Calculated properties

r²SCAN+D3(BJ) run on Sn2ZrTe6 (R-3) finished: formation energy from the elements = -0.4 eV/atom
PET-OMat-S (machine-learned potential) run on CaSrSi (P42/mmc) finished: G_VRH = 19.29 GPa, Young's modulus E in the Hill approximation = 48.22 GPa, second-order elastic constant C11 = 58.53 GPa, second-order elastic constant C12 = 27.50 GPa, second-order elastic constant C13 = 10.96 GPa, second-order elastic constant C33 = 73.46 GPa
SCAN run on VP2 (C2/m) (remark: doubtful: it includes the strain energy of another functional's geometry) finished: formation energy from the elements = -0.7 eV/atom
HSE06 run on MgSc2SiO6 (R3) finished: calculated bandgap = 6.6 eV
r2SCAN run on ordered BaGaTa0.5Nb0.5O5 (P-1), ε_biax = +2.4% in the (001) plane (remark: without LO-TO splitting) finished: maximum zone-center phonon frequency (no LO-TO splitting) = 877 cm⁻¹
r2SCAN run on L21 AlNi2Ta (remark: without LO-TO splitting) finished: maximum zone-center phonon frequency (no LO-TO splitting) = 307 cm⁻¹
HSE06 run on Cu2HgSnS2Te2 (C2) finished: V/N = 26 Å^3/atom
PET-OMat-S (machine-learned potential) run on Sn2InNi3 (P6/mmm) finished: minimum optical phonon frequency ω_min at the Γ point (imaginary modes negative) = 80.41 cm⁻¹
HSE06 run on ordered HgGe0.5Si0.5As2 (I-4) finished: V/N = 25 Å^3/atom
rVV10 run on ordered In0.75Ga0.25TeI (P1) finished: average distance from Ga to its 4 nearest neighbors = 2.707 Å
PBEsol run on CoAg4 (I4/m) finished: V/N = 16 Å^3/atom
HSE06 run on ordered BeMgSe1.5S0.5 (Cm) finished: calculated bandgap = 3.6 eV
r2SCAN run on ReTiSeTe3 (P3m1) (remark: doubtful) finished: magnetic moment = 0.1 Bohr magnetons per atom
HSEsol run on ScRbTe2 (P63/mmc) finished: calculated minimum direct band gap = 2.203 eV
PBEsol run on HgBeS2 (Pmn21) finished: minimum optical phonon frequency ω_min at the Γ point (imaginary modes negative) = 26.98 cm⁻¹
PET-OMat-S (machine-learned potential) run on RuVF6 (R-3) finished: V/N = 13 Å^3/atom
r²SCAN+D3(BJ) run on Ra2AsI (R-3m), -3% strain applied along the [11-20] axis finished: strain energy E_s = 4.225 meV per atom, longitudinal stress in uniaxial tension (+) or compression (−) = -0.990 GPa
r2SCAN run on GaAl3BAs5 (R3m), -1.5% biaxial strain in the (0001) plane finished: strain energy E_s = 5.369 meV per atom, direction-averaged in-plane stress σ_ip (positive for tension) = -2.783 GPa
r2SCAN run on CuRhAgSi (F-43m) finished: V/N = 13 Å^3/atom
B1WC run on Te (P3121), at 2 GPa finished: V/N = 31 Å^3/atom [experimental value: Te (P3221) at ambient pressure: volume = 33.77 Å³/atom (diffraction)]
PBEsol+SOC run on ZrFe4Au (F-43m) finished: density of states N(E) averaged over approximately E_F ± 0.2 eV = 1.001 states/eV per atom, maximum local spin moment = 2.154 μB, magnitude of the largest atomic orbital magnetic moment = 0.053 μB
HISS run on HgNiYGe2 (I-4m2) finished: V/N = 18 Å^3/atom
PBEsol run on Pb3CdSTe3 (R3m) finished: second-order elastic constant C13 = 40.15 GPa, second-order elastic constant C33 = 68.84 GPa, second-order elastic constant C44 = 25.59 GPa, ν (Hill average) = 0.322, longitudinal sound speed in the polycrystalline material = 3.126 km/s, isotropic aggregate V_S = 1.602 km/s
r2SCAN run on Tl2BaSn2Te4 (C2/m), +3% uniaxial strain along [010], other dimensions held finished: calculated minimum direct band gap = 1.005 eV
PBEsol run on VTa3Ti2C4 (C2) (remark: doubtful: it relaxed to a cell whose proportions differ from the given one's by over 8%) finished: formation energy from the elements = -0.7 eV/atom
HSE06 run on KBSiS4 (I-4) finished: calculated minimum direct band gap = 4.685 eV
r2SCAN run on ZrS (P4/nmm), +2% biaxial strain in the (001) plane finished: density of states N(E) averaged over approximately E_F ± 0.2 eV = 0.663 states/eV per atom, direction-averaged in-plane stress σ_ip (positive for tension) = 5.745 GPa
HSE06 run on AlAgSe2 (P3m1), -1.5% strain applied along the [1-100] axis finished: minimum optical phonon frequency ω_min at the Γ point (imaginary modes negative) = 37.10 cm⁻¹
LDA run on Hg4BeTe5 (I-4) (remark: doubtful: it includes the strain energy of another functional's geometry) finished: formation energy from the elements = -0.2 eV/atom
PET-MAD-S 1.6 (machine-learned potential) run on LiMg2AlSe4 (I-4) finished: V/N = 25 Å^3/atom
r2SCAN run on GaO (Immm), at p = 8 GPa finished: a-axis lattice constant = 3.166 Å, b lattice parameter = 3.947 Å, lattice parameter c = 8.052 Å, theoretical density = 5.658 g/cm^3, ⟨d_NN⟩ = 1.928 Å, shortest O–neighbor distance in the first coordination shell = 1.928 Å
r2SCAN run on Al2TeSe4 (I4/m), -1% strain applied along the [110] axis finished: V/N = 27 Å^3/atom